vdW-DF-cx run on Ba₂B₆O₉(OH)₄ (space group P2₁) finished: computed smallest valence-to-conduction band separation at the same k-point = 5.60 eV
PBEsol run on cubic hafnium(IV) nitride finished: incompressibility = 252 GPa [lab value: bulk modulus 227 GPa (powder, compression measurements)]
HSEsol run on hexagonal Mn₅Si₃ finished: average volume per atom = 12.9 Å3/atom [lab value: volume 12.44 Å³/atom (diffraction)]
LC-ωPBE run on orthorhombic strontium plumbate (space group Pnma), on the r2SCAN structure finished: computed bandgap = 5.83 eV [lab value: band gap 1.76 eV (optical)]